hexagonal BN, +0.8% uniaxial strain along [1-100] by DFT-r2SCAN -> calculated band-gap energy 4.12 eV; vs expt.: unstrained BN (hexagonal, P63/mmc): band gap = 5.97 eV (single crystal)
WSSe, 2D form, -2.4% biaxial strain in its plane by GFN1-xTB (tight binding) -> calculated band-gap energy 2.14 eV
Sn3Ge4Si3 [Cm], -1% biaxial strain in the (001) plane by DFT (LDA) -> calculated band-gap energy 0.00 eV
Hf2SnTiO8 [I-42m] by DFT-HSE06 -> calculated band-gap energy 3.79 eV
IrCuAl2 [P4/mmm] by DFT-PBEsol -> calculated band-gap energy 0.00 eV
InAlSb2 [P-4m2], -1.5% biaxial strain in the (001) plane by DFT-r2SCAN -> calculated band-gap energy 0.93 eV
In5PS4Cl2 [Amm2] by DFT-r2SCAN -> calculated band-gap energy 1.16 eV
HfGeSi2O8 [Pm] by LAK -> calculated band-gap energy 2.81 eV
GaAlO3 [R32] by HSE06@PBE -> calculated band-gap energy 5.80 eV; vs expt.: GaAlO3 (alloy, R-3c): band gap = 6.45 eV (film, XPS energy-loss onset)
β-GaS, +1.5% uniaxial strain along [1-100], other dimensions held by HSE06@PBE -> calculated band-gap energy 2.17 eV; vs expt.: unstrained GaS (P63/mmc): band gap = 2.5 eV
PbHgTe2 [P3m1] by WC -> calculated band-gap energy 0.31 eV
Cs2Pb2Br5I [Cmmm], -0.8% biaxial strain in the (010) plane by HSE06@PBE -> calculated band-gap energy 1.96 eV
HfGeO4 [P321], at 0.5 GPa by HSE06@PBE -> calculated band-gap energy 5.78 eV
TaSiC2 [Pm], -1% biaxial strain in the (001) plane by DFT (LDA) -> calculated band-gap energy 0.00 eV
Pb2AlNbO6 [P4/mmm], +1% uniaxial strain along [110] by HSE06@PBE -> calculated band-gap energy 2.45 eV
GaP, +1% biaxial strain in the (110) plane by GW (G0W0 from PBE) -> calculated band-gap energy 1.98 eV; vs expt.: unstrained GaP (zincblende, F-43m): band gap = 2.3 eV (300 K)
VMoSe5 [I4mm] by DFT-PBE -> calculated band-gap energy 0.00 eV
SrPbAsBr [Pmm2] by LDA (VWN) -> calculated band-gap energy 0.23 eV
Li8SnO6 [R-3] by HSE06@PBE -> calculated band-gap energy 5.81 eV
hcp Tc by AM05 -> calculated band-gap energy 0.00 eV; vs expt.: band gap = 0 eV (a metal, no gap)
H4ScNF4 [I4/mcm], at 4 GPa by r2SCAN+D3(BJ) -> calculated band-gap energy 6.89 eV
Nb4S3Te5 [Pm] by r2SCAN+D3(BJ) -> calculated band-gap energy 0.00 eV
NaH [Fm-3m] by DFT-PBE -> calculated band-gap energy 3.81 eV
InScSe3 [P63/mmc] by PBEsol0 -> calculated band-gap energy 1.49 eV
defect chalcopyrite CdAl2Te4 [I-4] by LDA (VWN) -> calculated band-gap energy 1.61 eV
InScO3 [R-3c] by DFT-PBEsol -> calculated band-gap energy 1.94 eV
LiHg2 [P6/mmm] by DFT-PBEsol -> calculated band-gap energy 0.00 eV
wurtzite MgTe [P63mc] by GW (G0W0 from PBE) -> calculated band-gap energy 3.72 eV; vs expt.: band gap = 3.49 eV (β, wurtzite, direct)
MgZn3Te4 [I-42m] by HSE06@PBE -> calculated band-gap energy 2.33 eV; vs expt.: MgZn3Te4 (alloy, F-43m): band gap = 2.4 eV (UV-vis-NIR transmittance)
Sc2GaAlO6 [R3] by LAK -> calculated band-gap energy 5.01 eV
Hf3ZrO8 [P-4m2], on the lattice of Hf3TiO8 by DFT-r2SCAN -> calculated band-gap energy 4.93 eV
t-ZrO2, +1.5% biaxial strain in the (001) plane by GW (G0W0 from PBEsol) -> calculated band-gap energy 5.27 eV; vs expt.: unstrained ZrO2 (tetragonal, P42/nmc): band gap = 5.8 eV